Simulation summary

crystal  space group  case  theory  remark  result  expt.
InGa2BP4  Cm  -  LDA  doubtful: it includes the strain energy of another functional's geometry  formation energy -0.18 eV per atom  -
YLuAl6  P-6m2  -  r2SCAN+SOC  doubtful  density of states within about 0.2 eV of the Fermi level 0.305 states/eV per atom  -
Sr2CdSb2  Cmc21  -  r²SCAN  -  theoretical smallest direct gap 1.063 eV  -
TaNb5V4  Amm2  -  PET-MAD-S 1.6 (machine-learned potential)  -  volume 16.4 Å³ per atom  -
LaLuCo2Si2  Imma  -  PBEsol+SOC  -  density of states within about 0.4 eV of the Fermi level 0.698 states/eV per atom  -
Sn2Ge4Se2TeS3  Cm  -  MACE-MPA-0 (machine-learned potential)  -  formation energy -0.25 eV per atom  -
Pt6InSi  P4/mmm  -  SevenNet-0 (machine-learned potential)  -  bulk modulus 225 GPa  -
LiCd2GaS4  I-42m  under biaxial strain of +3% in the (001) plane  r²SCAN  -  theoretical smallest direct gap 2.457 eV  -
AgCuZn2  Pmmn  -  HSE06  doubtful: it relaxed to a cell whose proportions differ from the given one's by over 8%  formation energy -0.06 eV per atom  -
Ti8CuAgZn2  I4/mmm  -  r2SCAN+D3(BJ)  -  formation energy -0.13 eV per atom  -
TiRhCuGa  F-43m  same cell size and shape as TiRhCuSn  r²SCAN  without LO-TO splitting  highest zone-center phonon 194 cm⁻¹  -
Fe4BiAs  Imma  -  HSE06  -  formation energy 0.08 eV per atom  -
CuGa2AsS2  I-4m2  uniaxial [100] strain of +2%  PBEsol  -  energy relative to the unstrained cell 2.456 meV/atom; uniaxial stress, positive in tension 2.012 GPa  -
HfAgIn  P6_3/mmc  same cell size and shape as HfPdIn  HISS  -  theoretical band gap 0.00 eV  -
In2O3  Pbcn  -  r²SCAN  without LO-TO splitting  highest zone-center phonon 619 cm⁻¹  In2O3 (cubic bixbyite, Ia-3): highest zone-centre phonon 628 cm⁻¹ (powder, 300 K, Raman scattering)
SrSnO3  Pm-3m  external pressure of 10 GPa  r²SCAN  -  lattice constant a 3.989 Å; density 6.655 g/cm³; mean distance to the nearest neighbour 2.160 Å; mean distance from the Sn site to its 6 nearest neighbours 1.994 Å  SrSnO3 (orthorhombic, Pnma) at ambient pressure: density 6.56 g/cm³ (powder, X-ray density)
In2GaAlN4  Pm  -  PBEsol  -  volume 13.1 Å³ per atom  -
TiSiC2  P-4m2  uniaxial [110] strain of -1%  PBEsol  -  volume 11.6 Å³ per atom  -
MgCdS2  R3m  at 3 GPa  PBEsol  -  volume 22.6 Å³ per atom  -
NiAs-type IrSn  P6_3/mmc  -  optB88-vdW  -  density of states within about 0.2 eV of the Fermi level 0.423 states/eV per atom; mean Fermi velocity 7.188 10⁵ m/s  -
Ag2TeI4  I4/m  under biaxial strain of +0.8% in the (100) plane  MACE-MPA-0 (machine-learned potential)  -  energy relative to the unstrained cell 0.305 meV/atom; mean in-plane stress, positive in tension 0.144 GPa  -
MgV2O6  C2/m  uniaxial [100] strain of -3.6%  MACE-MPA-0 (machine-learned potential)  doubtful: a label or description may not fit the structure that was computed  volume 13.9 Å³ per atom  unstrained MgV2O6 (C2/m): volume 11.28 Å³/atom (diffraction)
Ag2PbSnCl6  R3  -  r²SCAN  -  mean electronic relative permittivity 4.021; long-wavelength refractive index (mean over directions) 2.005; birefringence (extraordinary less ordinary index) -0.055  -
Ba4P2IBr  P2/m  -  r²SCAN  doubtful  electron effective mass 0.48 electron masses  -